{"formula": "C15 ZrCo2", "sg": "Fd-3m", "case": "+1.5% biaxial strain in the (001) plane, other dimensions held", "xc": "HSE12", "electronic density of states near the Fermi level (within about 0.2 eV) [states/eV per atom]": 0.605, "energy relative to the unstrained structure [meV per atom]": 7.672, "avg. in-plane stress (+ = tension) [GPa]": 5.930}
{"formula": "Ga3AlN4", "sg": "P3m1", "case": "-0.8% uniaxial strain along [0001]", "xc": "PBEsol", "electron effective mass m* [m₀]": 0.21}
{"formula": "C6H14N4O4S2", "sg": "No. 2", "case": "P = 1 GPa", "xc": "HSE06+D3", "unit-cell edge length a [angstrom]": 5.709, "unit-cell edge length b [angstrom]": 7.236, "lattice constant c [angstrom]": 8.308, "ρ_calc [g/cm³]": 1.583, "average nearest-neighbor distance [angstrom]": 1.145, "shortest O–neighbor distance in the first coordination shell [angstrom]": 1.211, "experiment": "C6H14N4O4S2 (P-1): a = 6.101, b = 7.645, c = 8.446 Å (single crystal, 300 K, single-crystal X-ray diffraction, on the paper's own axes)"}
{"formula": "Re5Fe3", "sg": "No. 65", "xc": "PBEsol", "remark": "doubtful", "electronic density of states near the Fermi level (within about 0.2 eV) [states/eV per atom]": 0.974}
{"formula": "Zr2PbB", "sg": "No. 166", "xc": "r2SCAN+rVV10", "V/N [A^3/atom]": 19.8}
{"formula": "FePt5", "sg": "C2/m", "case": "+1% biaxial strain in the (100) plane", "xc": "PBEsol", "V/N [A^3/atom]": 14.7}
{"formula": "ZrTi3Bi2P2", "sg": "P3m1", "xc": "PBEsol", "optical reflectivity at a wavelength of 589 nm [%]": 47.10, "optical constant n at 589 nm": 3.408, "optical extinction coefficient at a wavelength of 589 nm": 2.518, "optical constant n at 193 nm": 1.468, "optical extinction coefficient at a wavelength of 193 nm": 2.224, "minimum optical phonon frequency ω_min at the Γ point (imaginary modes negative) [cm^-1]": 71.05}
{"formula": "Tl2WBr6", "sg": "No. 225", "case": "(111) plane strained biaxially by -3%, remaining dimensions unchanged", "xc": "r2SCAN", "average nearest-neighbor distance [angstrom]": 2.736, "shortest W–neighbor distance in the first coordination shell [angstrom]": 2.504, "longest W bond length in the first coordination shell [angstrom]": 2.504}
{"formula": "Pt4Ag3", "sg": "No. 146", "xc": "LDA", "electronic density of states near the Fermi level (within about 0.2 eV) [states/eV per atom]": 0.742}
{"formula": "Fe3Pd4Si", "sg": "No. 139", "xc": "AM05", "remark": "not the ground state", "theoretical Eg [eV]": 0.00}
{"formula": "AuHg2GaSe3S", "sg": "Cm", "xc": "PET-OMat-S (machine-learned potential)", "formation energy [eV atom⁻¹]": -0.26}
{"formula": "NaHgTe", "sg": "C2/m", "xc": "PBEsol", "formation energy [eV atom⁻¹]": -0.43}
{"formula": "Ge3SnSe2Te2", "sg": "P4mm", "xc": "mBEEF", "V/N [A^3/atom]": 26.2}
{"formula": "MoRuIrO6", "sg": "No. 164", "case": "P-3m1 ordered phase, 33% dissimilar pairs", "xc": "r2SCAN", "remark": "not the ground state", "V/N [A^3/atom]": 9.7}
{"formula": "Ta8Ni3Pt", "sg": "P422", "xc": "r2SCAN", "V/N [A^3/atom]": 16.0}
{"formula": "ordered Cd0.5Mg0.5Se", "sg": "No. 156", "xc": "LDA", "electron effective mass m* [m₀]": 0.12}